Q: What does GGA-PBE give for HgZn2O3 in P3m1?
A: The cell volume per atom is 14.1 A^3/atom.

Q: What does r²SCAN give for karrooite (MgTi2O5) in Cmcm?
A: The cell volume per atom is 11.4 A^3/atom.
Measurements on it find a volume of 11.37 Å³/atom (diffraction).

Q: What does SevenNet-l3i5 (machine-learned potential) give for Pb2NbRuO6 in P4/mmm?
A: The cell volume per atom is 13.4 A^3/atom.

Q: What does MACE-MPA-0 (machine-learned potential) give for B1 chromium monocarbide?
A: The cell volume per atom is 8.1 A^3/atom.

Q: What does GGA-PBE give for NiC3P4 in I-42m (under 4 GPa pressure)?
A: The cell volume per atom is 11.2 A^3/atom.

Task: estimate the AM05 result for In3PAsSb in Imm2 (+1.5% biaxial strain in the (100) plane).
Answer: cell volume per atom 30.5 A^3/atom

Task: estimate the CHGNet 0.3.0 (machine-learned potential) result for zinc metavanadate in C2/m.
Answer: cell volume per atom 13.6 A^3/atom
When ZnV2O6 (C2) is measured, the volume is 11.07 Å³/atom (diffraction).

Task: estimate the r²SCAN result for Ta3Nb2VN6 in P3 (biaxially strained by +1.2% in the (0001) plane).
Answer: cell volume per atom 11.3 A^3/atom

Task: estimate the AM05 result for GaAlSb2 in R3m.
Answer: cell volume per atom 29.0 A^3/atom

Task: estimate the GGA-PBEsol result for 2H-barium manganese trioxide in P63/mmc (remark: not the ground state).
Answer: cell volume per atom 13.5 A^3/atom
Measurements on BaMnO3 (P63/mmc) find a volume of 13.54 Å³/atom (diffraction).

Task: estimate the GGA-PBEsol result for ordered Sn0.875Si0.125 in P3m1.
Answer: cell volume per atom 33.0 A^3/atom

Q: What does r²SCAN give for Hf5ZrN6 in P-6m2 (-3% biaxial strain in the (0001) plane)?
A: The cell volume per atom is 11.1 A^3/atom.

Q: What does MACE-MPA-0 (machine-learned potential) give for ZnSc2O4 in Fd-3m?
A: The cell volume per atom is 12.2 A^3/atom.

Q: What does GGA-PBEsol give for TaWCo6 in P4/mmm?
A: The cell volume per atom is 11.4 A^3/atom.

Task: estimate the GGA-PBEsol result for ordered AlAs0.5Sb0.5 in P-4m2.
Answer: cell volume per atom 25.9 A^3/atom

Q: What does TPSS give for anhydrous magnesium sulfate in I-4?
A: The cell volume per atom is 18.0 A^3/atom.
When MgSO4 (Pnma) is measured, the volume is 11.30 Å³/atom (4 K, diffraction).

Task: estimate the PET-OMat-S (machine-learned potential) result for cubic zinc monosulfide (biaxially strained by -1.2% in the (001) plane).
Answer: cell volume per atom 20.0 A^3/atom
In experiments on unstrained ZnS (F-43m), the volume is 19.84 Å³/atom (diffraction).

Q: What does MACE-MPA-0 (machine-learned potential) give for ordered Ge0.5Si0.5O2 in C2 (uniaxial [001] strain of -1.5%)?
A: The cell volume per atom is 16.3 A^3/atom.

Task: estimate the GGA-PBE result for calcium metatantalate in P42/mnm (biaxially strained by +0.8% in the (100) plane).
Answer: cell volume per atom 13.0 A^3/atom
When unstrained CaTa2O6 (Pnma) is measured, the volume is 12.41 Å³/atom (diffraction).

Q: What does GGA-PBE give for In3P2As in Imm2?
A: The cell volume per atom is 27.7 A^3/atom.

Task: estimate the PBE+D3(BJ) result for TaMo3S8 in Pmm2 (uniaxial [001] strain of -0.8%).
Answer: cell volume per atom 17.5 A^3/atom

Q: What does GGA-PBEsol give for Pt4SiPb3 in Pm?
A: The cell volume per atom is 20.0 A^3/atom.

Task: estimate the WC result for Li4CuAsF3 in P6/mmm (under 3 GPa pressure).
Answer: cell volume per atom 11.7 A^3/atom

Q: What does LDA give for Mg3H4Se5 in P-3m1 (under 6 GPa pressure)?
A: The cell volume per atom is 15.3 A^3/atom.

Q: What does PET-OMat-S (machine-learned potential) give for Pd2Ge in P63/mmc?
A: The cell volume per atom is 15.3 A^3/atom.

Q: What does SevenNet-l3i5 (machine-learned potential) give for InGa3O6 in Cm?
A: The cell volume per atom is 11.9 A^3/atom.

Q: What does PET-OMat-S (machine-learned potential) give for ZrTa2W2C5 in Imm2?
A: The cell volume per atom is 11.2 A^3/atom.

Task: estimate the rev-vdW-DF2 result for B6N5P in P-62m (under 3 GPa pressure).
Answer: cell volume per atom 9.3 A^3/atom

Task: estimate the SevenNet-l3i5 (machine-learned potential) result for Sn2GeSi3P8 in Pm.
Answer: cell volume per atom 24.7 A^3/atom

Q: What does GGA-PBE give for K3SbTe4 in R3c (uniaxial [11-20] strain of -2.4%)?
A: The cell volume per atom is 40.5 A^3/atom.

Task: estimate the PBE+D3(BJ) result for VPt2Se4Te2 in C2/m (uniaxial [010] strain of +1.6%).
Answer: cell volume per atom 21.7 A^3/atom

Task: estimate the GGA-PBEsol result for GeSb2SeTe3 in Imm2 (under 3 GPa pressure).
Answer: cell volume per atom 27.9 A^3/atom